DFT results

With DFT-HSE06, we obtain for cubic CsRbZrF6 in F-43m a calculated Eg^dir of 9.40 eV.
Calculations on triclinic LiCaFeF6 in P1 with DFT-r2SCAN yield a calculated Eg^dir of 2.71 eV.
Calculations on orthorhombic CuBeAlS3 in C222 with DFT-PBE yield an enthalpy of formation of -0.9 eV atom⁻¹.
Calculations on TaTe2Br6 in P-1 with r²SCAN+D4 yield a net magnetic moment μ of 0.0 Bohr magnetons per atom.
With DFT-PBE, we obtain for Ti2Ni in I4/mcm a volume of 15 Å3/atom. Experimentally, Ti2Ni (Fd-3m) has a volume of 14.94 Å³/atom (diffraction).
With r²SCAN+rVV10, we obtain for Cs2NiH6Kr in Fm-3m (no spin) a rigidity modulus of 11 GPa and a Young's modulus of 27 GPa.
With DFT-HSE06, we obtain for tetragonal Li2ZrSiO5 in P4/nmm a calculated Eg^dir of 6.77 eV.
Calculations on Ruddlesden–Popper Cs2SnI2Cl2 with DD-RSH-CAM with spin-orbit coupling yield a calculated energy gap of 2.5 eV. Experiment gives it a band gap of 2.62 eV.
Calculations on Hg3F2 in Cmce with r²SCAN+D4 yield a ρ of 11.17 g cm⁻³.
With r²SCAN+rVV10, we obtain for monoclinic RbLa2CuS6 in C2/c a ρ of 4.09 g cm⁻³, a formation energy ΔEcp relative to the most competing phases of 8 meV/atom and an E_coh per atom of 4.79 eV atom⁻¹.
Calculations on monoclinic KNaCu2O4 in P21/m with r²SCAN+rVV10 yield a net magnetic moment μ of 0.0 Bohr magnetons per atom.
With DFT-r2SCAN, we obtain for Li3AuC4 in R-3m a ρ of 4.03 g cm⁻³, a formation energy ΔEcp relative to the most competing phases of 326 meV/atom and an E_coh per atom of 4.70 eV atom⁻¹.
Calculations on monoclinic LiNi3AlO5 in C2/m with r²SCAN+U yield a net magnetic moment μ of 0.0 Bohr magnetons per atom.
With r²SCAN+rVV10, we obtain for tetragonal BaFeCu5As2 in P4/mmm a ρ of 7.18 g cm⁻³, a formation energy ΔEcp relative to the most competing phases of 36 meV/atom, an E_coh per atom of 4.09 eV atom⁻¹ and a density of states at the Fermi level of 0.22 per eV per atom.
With DFT-PBE, we obtain for GdMg4 in R-3m a net magnetic moment μ of 0.0 Bohr magnetons per atom.
Calculations on tetragonal RbAlO2 (rubidium aluminate) in I-42d with DFT-PBE yield a net magnetic moment μ of 0.0 Bohr magnetons per atom.